Calculated properties

rVV10 run on ordered BiSbSe₁.₅Te₁.₅ in P2/m finished: theoretical energy gap = 0.00 eV
DFT-r2SCAN run on AuCd₂LaTe₄ in P2/m finished: density ρ = 7.431 g/cm3, mean nearest-neighbor separation = 2.956 angstrom, cell parameter a = 7.531 angstrom, b-axis length = 4.429 angstrom, lattice constant c = 7.574 angstrom, β (conventional cell) = 108.7 degrees
DFT (LDA) run on CO₂ (carbon dioxide) in Pbcn, at 3 GPa (remark: without LO-TO splitting) finished: highest Γ-point phonon frequency = 2434 1/cm [expt.: CO2 (alpha-CO2 (cubic), Pa-3): highest zone-centre phonon = 2344 cm⁻¹ (film, 65 K, infrared transmission spectroscopy)]
N12 run on Br₂KTl in R-3m finished: C13 = 12.34 GPa, C33 = 21.02 GPa, C44 = 11.14 GPa, isotropic Poisson ratio (VRH) = 0.295, longitudinal wave velocity of the polycrystalline aggregate = 2.349 km/s, polycrystalline transverse sound velocity = 1.267 km/s